DFT results

Crystal; Symmetry; Case; expt.; Theory; Remark; Result
HfWSi2; Pmmm; 3 GPa; -; r2SCAN meta-GGA; -; "density of states within about 0.2 eV of the Fermi level 0.497 states/eV per atom; mean Fermi velocity 5.720 10⁵ m/s"
LiTiO2; I4_1/amd; -; -; DFT (PBE); -; density of states within about 0.2 eV of the Fermi level 0.317 states/eV per atom
α-magnesium metal; -; -; shear modulus 17 GPa (298 K, annealed), Young's modulus 45 GPa (soft), Poisson's ratio 0.291 (293 K, isotropic aggregate), longitudinal speed of sound 5.77 km/s (polycrystal, 295 K); DFT (PBEsol); -; "density of states within about 0.2 eV of the Fermi level 0.375 states/eV per atom; shear modulus (Hill average) 20.22 GPa; Young's modulus (Hill average) 51.54 GPa; energy relative to the R-3m structure -3.59 meV/atom; Poisson's ratio (Hill average) 0.274; longitudinal speed of sound in a polycrystal 6.018 km/s"
Cr2ZrCN2; I4mm; -; -; DFT-LDA; -; "density of states within about 0.2 eV of the Fermi level 0.658 states/eV per atom; spin polarisation near the Fermi level 37.63 %; largest spin moment on one atom 1.923 μB"
δ-hafnium mononitride; -; -; -; r2SCAN meta-GGA; -; "density of states within about 0.2 eV of the Fermi level 0.289 states/eV per atom; mean Fermi velocity 11.46 10⁵ m/s"
PdNb2S4Se2; -; nanosheet; -; DFT (PBE); -; density of states within about 0.2 eV of the Fermi level 0.170 states/eV per atom
α-tungsten disilicide; -; uniaxial [100] strain of -3%, laterally clamped; -; PBE+SOC; -; density of states within about 0.2 eV of the Fermi level 0.101 states/eV per atom
MgAgAs-type LuAuSn; -; -0.8% uniaxial strain parallel to [001]; -; PBE+D3(BJ); -; density of states within about 0.2 eV of the Fermi level 0.076 states/eV per atom
AuIn4; Ccce; (010) plane strained biaxially by +2%, remaining dimensions unchanged; -; r2SCAN meta-GGA; -; "density of states within about 0.2 eV of the Fermi level 0.383 states/eV per atom; mean in-plane stress, positive in tension 2.050 GPa"
C40 VSi2; P6422; -1.5% uniaxial strain along [11-20]; -; r2SCAN meta-GGA; -; density of states within about 0.2 eV of the Fermi level 0.554 states/eV per atom
ZrMoN2; P-3m1; -; -; r2SCAN meta-GGA; doubtful; density of states within about 0.2 eV of the Fermi level 0.312 states/eV per atom
AlBNAs; R3m; -; -; DFT (PBEsol); -; density of states within about 0.2 eV of the Fermi level 0.148 states/eV per atom
NaGa4; I4/mmm; -; -; DFT (PBEsol); -; density of states within about 0.2 eV of the Fermi level 0.208 states/eV per atom
AgCuIn4; I422; -; -; DFT-LDA; -; density of states within about 0.2 eV of the Fermi level 0.375 states/eV per atom
IrCo7; P-6m2; biaxially strained by +3% in the (0001) plane; -; DFT (PBE); -; "density of states within about 0.2 eV of the Fermi level 1.070 states/eV per atom; spin polarisation near the Fermi level -38.56 %; largest spin moment on one atom 1.672 μB"
TaNbCN; P3m1; biaxially strained by +2.4% in the (0001) plane; -; DFT (PBE); -; "density of states within about 0.2 eV of the Fermi level 0.649 states/eV per atom; energy relative to the unstrained cell 7.414 meV/atom; mean in-plane stress, positive in tension 3.218 GPa"
Nb3Mo3Al2; R32; -2% biaxial strain in the (0001) plane; -; rSCAN; -; density of states within about 0.2 eV of the Fermi level 0.924 states/eV per atom
GeSe; P63/mmc; -; -; DFT (PBE); -; density of states within about 0.2 eV of the Fermi level 0.146 states/eV per atom
CuAl2B6; R-3m; -; -; r2SCAN meta-GGA; -; density of states within about 0.2 eV of the Fermi level 0.145 states/eV per atom
ZrWC2; Pmm2; -1% uniaxial strain parallel to [001]; -; WC; -; "density of states within about 0.2 eV of the Fermi level 0.751 states/eV per atom; mean Fermi velocity 2.955 10⁵ m/s"
Th2Au; I4/mcm; -; -; r2SCAN meta-GGA; -; density of states within about 0.2 eV of the Fermi level 1.149 states/eV per atom
PbCaNb2O6; P4/mmm; -; -; optB86b-vdW; -; density of states within about 0.2 eV of the Fermi level 0.328 states/eV per atom
CuO; P42/mmc; -1.2% uniaxial strain along [001]; -; PBE+D3; -; "density of states within about 0.2 eV of the Fermi level 0.547 states/eV per atom; mean Fermi velocity 3.024 10⁵ m/s"
AgCuS2; P2_1/c; biaxially strained by +1.2% in the (001) plane; -; PBE+D3; -; density of states within about 0.2 eV of the Fermi level 0.396 states/eV per atom